crystal; symmetry; case; measured; method; remark; result
rock-salt ScS; -; 8 GPa; -; DFT-PBEsol; -; "average DOS within approximately ±0.2 eV of the Fermi level 0.460 states/eV per atom; average electron speed at the Fermi level 8.077 10⁵ m/s; Drude plasma energy ħω_p averaged over directions 7.152 eV; ρ0λ averaged over transport directions 8.180 10⁻¹⁶ Ω m²"
Ca2ZnN2; I4/mmm; -; -; TPSS; -; average electron effective mass 1.19 m_e
trigonal Cu2 Ir1 Rh1; P3m1, No. 156; -; -; PET-OMat-S (machine-learned potential); -; "C44 67.80 GPa; Poisson's ratio νH in the Hill approximation 0.304; longitudinal wave speed cL in a polycrystal 4.947 km/s; polycrystalline shear wave velocity 2.625 km/s; Debye temperature (elastic) 368.4 K"
cubic YSn3; -; -; -; DFT-PBEsol; -; bulk elastic modulus 65 GPa
Heusler ScPd2Al; Fm-3m, No. 225; -; -; DFT-PBEsol; -; "average DOS within approximately ±0.2 eV of the Fermi level 0.474 states/eV per atom; average electron speed at the Fermi level 6.353 10⁵ m/s; shear modulus (VRH average) 42.35 GPa; VRH Young's modulus 115.8 GPa; C11 181.1 GPa; C12 128.3 GPa"
hcp Re; P63/mmc; +1.5% biaxial strain in the (10-10) plane; -; DFT (r2SCAN); doubtful; average electron speed at the Fermi level 5.203 10⁵ m/s
rock-salt BaS; Fm-3m, No. 225; biaxial ε∥ = +1%, (001) plane; unstrained BaS (NaCl structure, Fm-3m): smallest direct gap = 3.94 eV (2 K, at X); HSE06@PBE; -; calculated smallest direct gap 3.169 eV
rock-salt TaC; Fm-3m; -; -; revTPSS; -; "average DOS within approximately ±0.2 eV of the Fermi level 0.307 states/eV per atom; average electron speed at the Fermi level 9.856 10⁵ m/s"
Na2HgO2; I4/mmm; -; -; mBJ; doubtful; directionally averaged hole effective mass (harmonic mean) 2.977 m_e
cubic F3 Mg3 N1; Pm-3m, No. 221; biaxial ε∥ = +2.4%, (111) plane; unstrained F3 Mg3 N1 (Pm-3m): volume = 10.71 Å³/atom (diffraction); DFT-PBE; -; V/N 11.7 A^3/atom
3C-SiC; F-43m; -; volume = 10.35 Å³/atom (diffraction); AM05; -; V/N 10.3 A^3/atom
ReAl2; P63/mmc; -; -; DFT-PBEsol; -; "(ρλ)_ab 15.02 10⁻¹⁶ Ω m²; ρ0λ along c 32.10 10⁻¹⁶ Ω m²; Poisson's ratio νH in the Hill approximation 0.335"
α-LiMgN; F-43m, No. 216; -; -; SCAN; -; V/N 10.1 A^3/atom
tetragonal As2 B1 Ga1; P-4m2, No. 115; [110] axis strained uniaxially by -1.2%; -; DFT-PBE; -; calculated smallest direct gap 0.592 eV
α-Sn; Fd-3m; +1% uniaxial strain along [111]; -; DFT-PBEsol; -; "average DOS within approximately ±0.2 eV of the Fermi level 0.074 states/eV per atom; strain energy per atom 0.564 meV per atom; uniaxial tensile stress (negative in compression) 0.566 GPa"
tetragonal ordered Sc0.5Al0.5N; P4/nmm, No. 129; -; -; HSE03; -; calculated smallest direct gap 1.068 eV
trigonal Ag1 Al1 S2; P3m1, No. 156; -; Ag1 Al1 S2 (I-42d): band gap = 3.13 eV (single crystal, room-temperature gap); HSE06@PBE; -; calculated smallest direct gap 3.003 eV
hexagonal Ag1 Sb1; P-6m2, No. 187; -; -; DFT-PBEsol; -; "average DOS within approximately ±0.2 eV of the Fermi level 0.395 states/eV per atom; average electron speed at the Fermi level 11.64 10⁵ m/s; Drude plasma energy ħω_p averaged over directions 8.390 eV; unscreened plasma energy in the basal plane 8.963 eV; unscreened plasma frequency along c 7.107 eV; ρ0λ averaged over transport directions 8.830 10⁻¹⁶ Ω m²"
rock-salt ZrB; -; -; density = 6.7 g/cm³ (NaCl type, from X-rays), a = 4.7 Å (fcc); DFT-PBEsol; -; "ρ 5.896 g cm⁻³; avg. NN distance rNN 2.431 angstrom; cell length a 4.862 angstrom; mean bond length between the B site and its 6 nearest neighbours 2.431 angstrom"
fluorite-type SrCl2; -; -; volume = 28.30 Å³/atom (diffraction); rSCAN; -; V/N 28.4 A^3/atom
trigonal ordered Sc0.5Ga0.5N; P3m1, No. 156; biaxial ε∥ = +1%, (0001) plane; -; MACE-MPA-0 (machine-learned potential); -; V/N 13.2 A^3/atom
rutile-type RuO2; -; [001] axis strained uniaxially by +1%; -; DFT-PBEsol; -; "ρ0λ along c 11.39 10⁻¹⁶ Ω m²; strain energy per atom 1.299 meV per atom; uniaxial tensile stress (negative in compression) 4.246 GPa"
trigonal C1 N1 Ti1 V1; P3m1, No. 156; -; -; DFT-PBE; -; calculated Eg 0.00 eV
HfZr2C3; P-3m1; -; -; AM05; -; V/N 12.5 A^3/atom